Calculations on monoclinic Sc₄TaN₅ (No. 12) with isotropic Eliashberg theory in r2SCAN yield a r2SCAN superconducting transition temperature from isotropic Eliashberg theory of 1.9 K. With isotropic Eliashberg theory in r2SCAN, we obtain for LaPtCuSn2 (P21/m) a r2SCAN superconducting transition temperature from isotropic Eliashberg theory of 0.4 K. Calculations on rhombohedral BiSc₃Te₂ (No. 166) with isotropic Eliashberg theory in r2SCAN yield a r2SCAN superconducting transition temperature from isotropic Eliashberg theory of 0.0 K. With isotropic Eliashberg theory in r2SCAN, we obtain for rhombohedral In₃Te₂ (No. 166) a r2SCAN superconducting transition temperature from isotropic Eliashberg theory of 0.6 K. Calculations on rhombohedral CaZrAs₂ (No. 166) with isotropic Eliashberg theory in r2SCAN yield a r2SCAN superconducting transition temperature from isotropic Eliashberg theory of 0.0 K. Calculations on Zr2TaC (R-3m) with isotropic Eliashberg theory in r2SCAN yield a r2SCAN superconducting transition temperature from isotropic Eliashberg theory of 5.3 K. With isotropic Eliashberg theory in r2SCAN, we obtain for rock-salt ScSe a r2SCAN superconducting transition temperature from isotropic Eliashberg theory of 10.1 K. Calculations on tetragonal Hf₂GaSb₃ (No. 115) with isotropic Eliashberg theory in r2SCAN yield a r2SCAN superconducting transition temperature from isotropic Eliashberg theory of 0.4 K. With isotropic Eliashberg theory in r2SCAN, we obtain for ZrAs2 (Pnma) a r2SCAN superconducting transition temperature from isotropic Eliashberg theory of 0.0 K. Calculations on monoclinic Ni₇Sn₈ (No. 10) with isotropic Eliashberg theory in r2SCAN yield a r2SCAN superconducting transition temperature from isotropic Eliashberg theory of 0.0 K. With isotropic Eliashberg theory in r2SCAN, we obtain for rock-salt HfN a r2SCAN superconducting transition temperature from isotropic Eliashberg theory of 13.1 K. In experiments on it, the superconducting temperature is 8.8 K (B1 (NaCl type), about 0% nonmetal vacancies). With isotropic Eliashberg theory in r2SCAN, we obtain for MgZnGa2 (P4/mmm) a r2SCAN superconducting transition temperature from isotropic Eliashberg theory of 3.3 K. Calculations on monoclinic Pd₄AuB (No. 12) with isotropic Eliashberg theory in r2SCAN yield a r2SCAN superconducting transition temperature from isotropic Eliashberg theory of 0.0 K. With isotropic Eliashberg theory in r2SCAN, we obtain for SrPd2Ge2 (I4/mmm) a r2SCAN superconducting transition temperature from isotropic Eliashberg theory of 3.3 K. Experiment gives it a superconducting temperature of 3.04 K. Calculations on perovskite LaPdO₃ with isotropic Eliashberg theory in r2SCAN yield a r2SCAN superconducting transition temperature from isotropic Eliashberg theory of 9.0 K. Calculations on MnP-type RhGe with isotropic Eliashberg theory in r2SCAN yield a r2SCAN superconducting transition temperature from isotropic Eliashberg theory of 2.1 K. In the lab, it shows a superconducting temperature of 0.96 K (B31 (MnP type)).